At the PBE+D3 level, InGa3Se3S (P3m1, No. 156) shows a directionally averaged hole effective mass (harmonic mean) of 0.242 m_0.
At the GLLB-SC level, PbGeI4 (C2/m, No. 12) shows a directionally averaged hole effective mass (harmonic mean) of 0.773 m_0.
According to HSE06@PBE, a free-standing 2D crystal of As2S3 (arsenic(III) sulfide) has a calculated E_g^dir of 3.136 eV.
According to DFT (PBE), corundum-type indium(III) sulfide (+2.4% biaxial strain in the (0001) plane, other dimensions held) has an average nearest-neighbour interatomic distance of 2.643 Å, a shortest S–neighbor distance in the first coordination shell of 2.643 Å and a longest center-to-vertex distance in the S coordination polyhedron of 2.770 Å.
According to DFT (PBE), Al2PAs (P3m1, No. 156) (+2.4% biaxial strain in the (0001) plane) (remark: without LO-TO splitting) has a top zone-centre optical mode of 396 cm⁻¹.
According to MACE-MPA-0 (machine-learned potential), CdS (R-3m) (on the lattice of MnS) has a longitudinal acoustic velocity (polycrystalline average) of 5.906 km s⁻¹, a polycrystalline transverse sound velocity of 2.582 km s⁻¹ and a Θ_D (elastic) of 339.2 K. When unstrained CdS (P63mc) is measured, the longitudinal speed of sound is 4.5 km/s (300 K) and the transverse speed of sound is 1.8 km/s (300 K). When unstrained CdS (wurtzite, P63mc) is measured, the Debye temperature is 215 K (calorimetric, low-temperature limit).
According to SevenNet-0 (machine-learned potential), 3R-CuRhO2 (+1.5% biaxial strain in the (0001) plane) has a V/N of 12.4 Å3/atom. Experiment gives unstrained CuRhO2 (R-3m) a volume of 11.71 Å³/atom (diffraction).
At the GW (G0W0 from PBE) level, HfPtS2Se2 (Pm) (-1% uniaxial strain along [010]) shows a calculated E_g^dir of 1.303 eV.
According to DFT (PBE), Mg3ZnO4 (Pm-3m, No. 221) (+2% biaxial strain in the (001) plane) has a frequency of the lowest Γ-point optical mode (negative values denote imaginary frequencies) of 161.8 cm⁻¹.
According to DFT (PBEsol), AgLiSb2F12 (R-3m, No. 166) has a calculated electronic band gap of 1.77 eV.
According to PBE0@PBE, Mg4SiGe (R-3m, No. 166) has a calculated E_g^dir of 1.972 eV.
At the PBE+D3(BJ) level, ZnSe (zinc(II) selenide) (P6_222, No. 180) shows a Voigt–Reuss–Hill shear modulus of 33.84 GPa, an E_VRH of 87.41 GPa, a Poisson's ratio ν_H in the Hill approximation of 0.292, a longitudinal acoustic velocity (polycrystalline average) of 4.427 km s⁻¹ and a polycrystalline transverse sound velocity of 2.401 km s⁻¹. In experiments on ZnSe (F-43m), the shear modulus is 29 GPa (polycrystal, 298 K), the Young's modulus is 69 GPa, the Poisson's ratio is 0.29, the longitudinal speed of sound is 4.58 km/s and the transverse speed of sound is 2.46 km/s.